{"compound": "Zn5Ca", "space_group": "F-43m", "method": "PET-MAD-S 1.6 (machine-learned potential)", "mean atomic volume [Å³ per atom]": 17.0}
{"compound": "HgSnPb2Te4", "space_group": "I4/mmm", "method": "r2SCAN meta-GGA", "remark": "doubtful", "electronic density of states near the Fermi level (within about 0.4 eV) [states/eV per atom]": 0.238}
{"compound": "alpha-GeTe", "space_group": "R3m", "system": "(0001) in-plane biaxial strain of -1.6%", "method": "DFT (PBE)", "E(ε) − E(0) [meV atom⁻¹]": 4.335, "average of the two in-plane principal stresses (tension taken as positive) [GPa]": -1.477}
{"compound": "BiAlFe6N2", "space_group": "Fm-3m", "method": "DFT (PBE)", "mean atomic volume [Å³ per atom]": 11.9}
{"compound": "HfSi2GeO8", "space_group": "Pm", "method": "DFT (PBEsol)", "formation energy from the elements [eV atom⁻¹]": -2.57}
{"compound": "MgGeN2", "space_group": "P3m1", "system": "+1.6% uniaxial strain parallel to [0001]", "method": "PW91", "mean atomic volume [Å³ per atom]": 12.7}
{"compound": "Li2P3", "space_group": "C2/m", "method": "DFT-LDA", "mean atomic volume [Å³ per atom]": 18.1}
{"compound": "AlLu3O6", "space_group": "Pm", "method": "DFT (PBEsol)", "average distance from the Lu site to the atoms in its nearest-neighbour shell [Å]": 2.189}
{"compound": "YTe", "space_group": "P-6m2", "method": "revPBE", "formation energy from the elements [eV atom⁻¹]": -1.29}
{"compound": "SnSi5", "space_group": "Imm2", "system": "(001) in-plane biaxial strain of -3%", "method": "PET-OMAD-S (machine-learned potential)", "lowest zone-center optical phonon frequency (negative if imaginary) [cm-1]": 76.55}
{"compound": "Sn2LaKO6", "space_group": "Amm2", "system": "constrained to the KLaTi2O6 lattice", "method": "DFT (PBEsol)", "static εr": 20.5}
{"compound": "Sn2GeSiO8", "space_group": "Imm2", "method": "HSE06@PBE", "theoretical electronic band gap [eV]": 3.60}
{"compound": "AuPt", "space_group": "R-3m", "system": "under biaxial strain of +1.6% in the (0001) plane, other dimensions fixed", "method": "r2SCAN meta-GGA", "electronic density of states near the Fermi level (within about 0.2 eV) [states/eV per atom]": 0.560, "Fermi-surface average of vF [10⁵ m/s]": 6.588}
{"compound": "Co6FeMn", "space_group": "P4/mmm", "method": "DFT-LDA", "electronic density of states near the Fermi level (within about 0.2 eV) [states/eV per atom]": 1.471, "spin polarisation of the electronic states near the Fermi level [%]": 32.23, "largest on-site spin moment [μB]": 2.002}
{"compound": "trigonal Te", "space_group": "P3_221", "method": "SevenNet-0 (machine-learned potential)", "remark": "doubtful: it relaxed to a cell whose proportions differ from the given one's by over 8%", "mean atomic volume [Å³ per atom]": 32.7, "expt.": "volume = 34.00 Å³/atom (diffraction)"}
{"compound": "ScInO3", "space_group": "Cc", "method": "DFT (PBEsol)", "remark": "doubtful", "directional harmonic mean hole mass ⟨1/mh*⟩⁻¹ [m0]": 2.265}
{"compound": "PbSi3C2Ge2", "space_group": "Cmm2", "method": "GFN1-xTB (tight binding)", "mean atomic volume [Å³ per atom]": 17.3}
{"compound": "ordered Cd0.25Zn0.75O", "space_group": "Cm", "method": "DFT (PBEsol)", "theoretical smallest valence-to-conduction band gap at the same k-point [eV]": 0.242, "expt.": "Cd0.25Zn0.75O (alloy, P63mc): band gap = 2.46 eV (film, near-band-edge luminescence)"}
{"compound": "WTiC", "space_group": "P3m1", "method": "PET-OMat-S (machine-learned potential)", "elastic constant C44 [GPa]": 86.59, "ν (Hill average)": 0.297, "longitudinal wave velocity of the polycrystalline aggregate [km/s]": 5.852, "transverse wave speed cT in a polycrystalline solid [km/s]": 3.145, "θD^el [K]": 448.4}
{"compound": "VGaCGe", "space_group": "P3m1", "system": "1.5 GPa", "method": "DFT (PBEsol)", "remark": "doubtful", "a [Å]": 3.191, "unit cell dimension c [Å]": 13.86}
{"compound": "InAg", "space_group": "P-6m2", "system": "-1% uniaxial strain parallel to [11-20]", "method": "DFT (PBEsol)", "unit cell dimension c [Å]": 4.530, "crystallographic density Dx [g/cm^3]": 9.290, "nearest-neighbor distance averaged over all atoms [Å]": 2.915, "minimum first-shell distance around In [Å]": 2.915, "longest In–X distance (X = first-shell neighbor) [Å]": 3.199, "avg. transverse strain εT [%]": 0.435}
{"compound": "ordered Hf0.25Ti0.75O2", "space_group": "Immm", "method": "DFT (PBE)", "a [Å]": 6.629, "b [Å]": 6.669, "unit cell dimension c [Å]": 12.14, "crystallographic density Dx [g/cm^3]": 5.568, "nearest-neighbor distance averaged over all atoms [Å]": 1.971}
{"compound": "Ti3W2VN6", "space_group": "Amm2", "system": "at 2 GPa", "method": "DFT (PBE)", "mean atomic volume [Å³ per atom]": 9.6}
{"compound": "ordered Hg0.5Zn0.5Se", "space_group": "P3m1", "system": "-1% uniaxial strain parallel to [0001]", "method": "DFT (PBEsol)", "avg. transverse strain εT [%]": 0.321}